DFT results

| crystal | space group | case | measured | functional | remark | result |
|---|---|---|---|---|---|---|
| Cd₂ZnSSe₂ | P3m1 | - | - | HSE06 | - | calculated largest Eg near the Fermi energy 1.607 eV; calculated E_gap (HOMO-LUMO) 1.607 eV |
| lanthanum orthovanadate | P2₁/c | vanadium-site tin, 1 out of 4 | LaVO4 (P21/c): optical gap 3.4 eV (roughly, from a Tauc plot that assumes an indirect gap, at room temperature, by diffuse reflectance, on a polycrystal) | HSE06 | - | calculated largest Eg near the Fermi energy 2.487 eV; calculated E_gap (HOMO-LUMO) 2.487 eV; net μ_spin per cell 1 μ_B; largest on-site spin moment 0.797 μ_B |
| Al₈P₆AsSb | Amm2 | neutral arsenic-on-phosphorus antisite (site 3 of 3), cell size N_atoms = 32 | - | HSE06 | - | calculated largest Eg near the Fermi energy 1.524 eV; calculated E_gap (HOMO-LUMO) 1.524 eV |
| CuSiO3 | Pmma | - | CuSiO3 (dehydrated dioptase, R-3): band gap 3.52 eV (powder, 300 K, UV-VIS reflectance) | optB86b-vdW | not the ground state | calculated largest Eg near the Fermi energy 1.589 eV; calculated E_gap (HOMO-LUMO) 0.312 eV |
| cadmium diphosphide | Pna2₁ | - | CdP2 (phase not stated): band gap 2.02 eV | HSE06 | - | calculated largest Eg near the Fermi energy 2.112 eV; calculated E_gap (HOMO-LUMO) 2.112 eV |
| NaCuClI | P3m1 | iodine-site selenium, 1 out of 9 | - | optPBE-vdW | - | calculated largest Eg near the Fermi energy 1.610 eV; calculated E_gap (HOMO-LUMO) 0.000 eV |
| YOCl | R-3m | S substituting for O, 1 in 8 | - | r2SCAN+D3(BJ) | - | calculated largest Eg near the Fermi energy 3.845 eV; calculated E_gap (HOMO-LUMO) 3.845 eV |
| Sr2AlO3H | I4mm | neutral Al vacancy, 35-atom cell | - | SCAN0 | - | calculated largest Eg near the Fermi energy 3.309 eV; calculated E_gap (HOMO-LUMO) 2.323 eV; net μ_spin per cell 3 μ_B; largest on-site spin moment 0.741 μ_B |
| Mg₂ZnN₂ | C2/m | neutral interstitial copper atom, cell size N_atoms = 40 | - | HSE06 | - | calculated largest Eg near the Fermi energy 1.113 eV; calculated E_gap (HOMO-LUMO) 0.000 eV |
| Be₂Zn₂STe₃ | P-4m2 | beryllium-site indium, 1 out of 8 | - | r²SCAN | - | calculated largest Eg near the Fermi energy 0.791 eV; calculated E_gap (HOMO-LUMO) 0.000 eV |
| stannite copper zinc tin sulfide | - | - | - | optPBE-vdW | doubtful | calculated largest Eg near the Fermi energy 0.376 eV |
| Hf₂ZrTiO₈ | Pm | neutral zirconium-on-hafnium antisite (site 2 of 2), cell size N_atoms = 24 | - | HSEsol | - | calculated largest Eg near the Fermi energy 3.799 eV; calculated E_gap (HOMO-LUMO) 3.799 eV |
| PbTi₃O₇ | P2₁/m | lead-site germanium, 1 out of 4 | - | HISS | - | calculated largest Eg near the Fermi energy 3.061 eV; calculated E_gap (HOMO-LUMO) 3.061 eV |
| CuTaO₃ | C2/m | tantalum-site vanadium (site 1 of 2), V doping level: 25% | undoped CuTaO3 (R-3c): band gap 2.23 eV (powder, diffuse reflectance) | M08-HX | - | calculated largest Eg near the Fermi energy 5.064 eV; calculated E_gap (HOMO-LUMO) 5.064 eV |
| Ga₁₈TeSe₁₁S₆ | P31m | - | - | GW (G₀W₀@r2SCAN) | - | calculated largest Eg near the Fermi energy 2.157 eV; calculated E_gap (HOMO-LUMO) 2.157 eV |
| HP-clinoenstatite magnesium metasilicate | - | silicon-site chromium, 1 out of 8 | undoped MgSiO3 (enstatite, Pbca): band gap 8.8 eV (300 K, normal-incidence specular reflectance) | HSE06 | - | calculated largest Eg near the Fermi energy 4.019 eV; calculated E_gap (HOMO-LUMO) 4.019 eV; net μ_spin per cell 2 μ_B |